Simulation summary

triclinic C23H11F5O2S2 (space group P-1) (at 2 GPa) was studied in rVV10, where its volume equals 10 Å³/atom. In the lab, C23H11F5O2S2 (P-1) at ambient pressure shows a volume of 11.21 Å³/atom (293 K, diffraction).

Zr4C3O (space group R-3m) was studied in BEEF-vdW, where its volume equals 13 Å³/atom.

La3Te4 (space group I-43d) (-1% uniaxial strain along [110]) was studied in GGA-PBEsol, where its volume equals 31 Å³/atom. In the lab, unstrained La3Te4 (I-43d) shows a volume of 31.79 Å³/atom (diffraction).

Within r²SCAN, orthorhombic Nb3FeCu (space group Fmmm) (-1.5% biaxial strain in the (001) plane) is found to have a volume of 16 Å³/atom.

Within r2SCAN+D3(BJ), triclinic C36H30Te6 (space group P-1) is found to have a volume of 12 Å³/atom.

tetragonal Ga2S2Te (space group I41md) (+0.5% uniaxial strain along [100]) was studied in HSE (remark: doubtful: the cell may not be fully relaxed), where its volume equals 26 Å³/atom.

fluorite hafnium dioxide was studied in HSEsol, where its volume equals 11 Å³/atom. In experiments on it, the volume is 11.15 Å³/atom (diffraction).

Within GGA-PBEsol, monoclinic SrAg2SnS3Se (space group P21) is found to have a volume of 24 Å³/atom.